{"formula": "Ni₃Cu₃Sn₂", "sg": "Pmm2, #25", "case": "under biaxial strain of +3% in the (100) plane", "xc": "r²SCAN", "longest distance from Ni to its first shell of neighbours [Å]": 2.829, "strain normal to the (100) plane [%]": -2.612}
{"formula": "LaGaB₂O₆", "sg": "R3, #146", "xc": "PBE", "elastic constant C33 [GPa]": 114.5, "elastic constant C44 [GPa]": 19.46, "Poisson's ratio (Hill average)": 0.344, "longitudinal speed of sound in a polycrystal [km/s]": 5.735, "transverse speed of sound in a polycrystal [km/s]": 2.800, "elastic Debye temperature [K]": 408.6}
{"formula": "beta-NaS", "sg": "P63/mmc", "xc": "optB88-vdW", "calculated band gap [eV]": 1.10}
{"formula": "Sc₂Ge₂Te₅", "sg": "P3̄m1, #164", "case": "under biaxial strain of +4.5% in the (0001) plane", "xc": "rev-vdW-DF2", "strain normal to the (0001) plane [%]": -3.372}
{"formula": "ZnBC", "sg": "P6̄m2, #187", "xc": "r²SCAN", "volume [Å³ per atom]": 10.7}
{"formula": "Co₂ZrSi₆", "sg": "Immm, #71", "xc": "SevenNet-l3i5 (machine-learned potential)", "shear modulus (Hill average) [GPa]": 49.56, "Young's modulus (Hill average) [GPa]": 133.9}
{"formula": "KLaHf₂O₆", "sg": "Amm2, #38", "xc": "SevenNet-0+D3(BJ) (machine-learned potential)", "remark": "without LO-TO splitting", "top optical phonon [cm⁻¹]": 766}
{"formula": "SrHf₇", "sg": "Pmm2, #25", "case": "under biaxial strain of +1.5% in the (001) plane", "xc": "BLYP", "volume [Å³ per atom]": 25.3}
{"formula": "Ta3Al5", "sg": "P4/mmm", "xc": "PET-OMAD-S (machine-learned potential)", "lowest optical phonon at the zone centre (negative if imaginary) [cm⁻¹]": 88.53}
{"formula": "cubic perovskite lead titanium oxide", "case": "starting symmetry: Pmmm", "xc": "GW (G0W0@PBE)", "calculated band gap [eV]": 2.83}
{"formula": "Ba₂MnInF₉", "sg": "P2₁, #4", "xc": "PBE+U", "net moment [μB per atom]": 0.39}
{"formula": "cesium tin(IV) bromide (Cs₂SnBr₆)", "sg": "Fm3̄m, #225", "case": "lattice fixed to that of Cs₂SnI₆", "xc": "PBE", "bulk modulus [GPa]": 3}
{"formula": "RbLaCuO₃", "sg": "Imm2, #44", "case": "at 4 GPa", "xc": "PW91", "volume [Å³ per atom]": 15.3}
{"formula": "NbMoCo₆", "sg": "P6̄m2, #187", "case": "-1.2% [112̄0] uniaxial strain", "xc": "PET-OMat-S (machine-learned potential)", "volume [Å³ per atom]": 11.7}
{"formula": "YSc₂InN₄", "sg": "I4̄m2, #119", "case": "-3% [001] uniaxial strain", "xc": "PBEsol", "volume [Å³ per atom]": 12.2}
{"formula": "cubic potassium bismuthide", "xc": "PBEsol", "energy of formation [eV per atom]": -0.37, "observed": "K3Bi (P63/mmc): formation enthalpy = -226.4 kJ/mol"}
{"formula": "lead diiodide (PbI₂)", "case": "two-dimensional structure", "xc": "r2SCAN+rVV10", "ionization potential [eV]": 6.70}
{"formula": "BaBSiH", "sg": "P3m1, #156", "xc": "MS2", "remark": "doubtful: it includes the strain energy of another functional's geometry", "energy of formation [eV per atom]": -0.15}
{"formula": "NaBiTiSnO6", "sg": "R3", "case": "-1% uniaxial strain along [11-20]", "xc": "PET-OMat-S (machine-learned potential)", "volume [Å³ per atom]": 12.6}
{"formula": "21R-silicon carbide", "sg": "R3m, #160", "xc": "PET-MAD-S 1.6+D3(BJ) (machine-learned potential)", "energy of formation [eV per atom]": -0.36, "observed": "SiC (F-43m): formation enthalpy = -73.1 kJ/mol, or -0.379 eV per atom (give or take 0.033, at 298 K)"}
{"formula": "BaSbCl", "sg": "Cc", "case": "+0.5% uniaxial strain along [010]", "xc": "PBE", "remark": "doubtful: the gap is so narrow that the bands may be crossed or inverted", "calculated band gap [eV]": 0.09}
{"formula": "LaTiO₂S", "sg": "P4/mmm, #123", "xc": "PBE", "remark": "without LO-TO splitting", "top optical phonon [cm⁻¹]": 437}
{"formula": "InScB₂S₆", "sg": "R3̄, #148", "xc": "PET-OMat-S+D3(BJ) (machine-learned potential)", "bulk modulus [GPa]": 76}
{"formula": "rock-salt indium(III) arsenide", "xc": "PBE", "bulk modulus [GPa]": 61, "observed": "bulk modulus = 40.6 GPa (rock-salt, high-pressure phase, extrapolated to zero pressure, EDXD)"}